DFT results

At the HSE06 level, ordered SrSn$_{2}$Te$_{2.5}$S$_{0.5}$ in C2/m, No. 12 shows a theoretical band gap of 0.87 eV.
At the HSE06 level, CaSb$_{2}$TiO$_{6}$ in R3, No. 146 shows a theoretical band gap of 4.27 eV.
At the PBEsol+DMFT level, MgTiZn in P4/nmm (on the lattice of MgHfZn) shows a theoretical band gap of 0.00 eV.
According to HSE06, Nb$_{5}$Cr in P4/mmm, No. 123 has a theoretical band gap of 0.00 eV.
At the HISS level, wolframite-type ScNbO$_{4}$ (-2% uniaxial deformation along [001]) shows a theoretical band gap of 6.11 eV. In experiments on unstrained ScNbO4 (monoclinic wolframite-type, P2/c), the band gap is 4.8 eV (powder, UV-vis diffuse reflectance).
At the WC level, Mn2CoAl in F-43m (+1.5% shear strain between [110] and [001]) shows a theoretical band gap of 0.00 eV.
According to r2SCANh, Mg$_{2}$Pb$_{2}$SnS$_{5}$ in R3m, No. 160 (external pressure of 3 GPa) has a theoretical band gap of 0.69 eV.
At the BEEF-vdW level, beta-SrCN$_{2}$ (under +3.6% shear between [11$\bar{2}$0] and [0001]) shows a theoretical band gap of 3.25 eV.